According to HSE, cubic ZnRa2F6 in Fm-3m (remark: without LO-TO splitting) has a highest zone-center phonon frequency of 454 cm-1.
According to HSE, cubic thorium(IV) phosphide (Th3P4) in I-43d has a theoretical band gap of 0.65 eV. Experiment gives it a band gap of 0.44 eV (experimental value quoted from Schoenes et al.).
According to GGA-PBEsol, orthorhombic ZnHoCsTe3 in Cmcm has a lowest frequency by PBEsol among the optical phonons at the zone's centre and the waves that double the cell of 10 cm⁻¹.
At the r²SCAN level, hexagonal GaMgLi4 in P6/mmm shows a least plasma energy over polarisations of 4.88 eV, a share of sunlight that a flat surface absorbs of 30 %, a plasmonic quality −ε1/ε2 at 633 nm of 1.16, a reflectance at 633 nm of 72 %, a transmittance of daylight through a film 10 nm thick of 40 % and a contrast of the reflectance between polarisations at 633 nm of 4 points.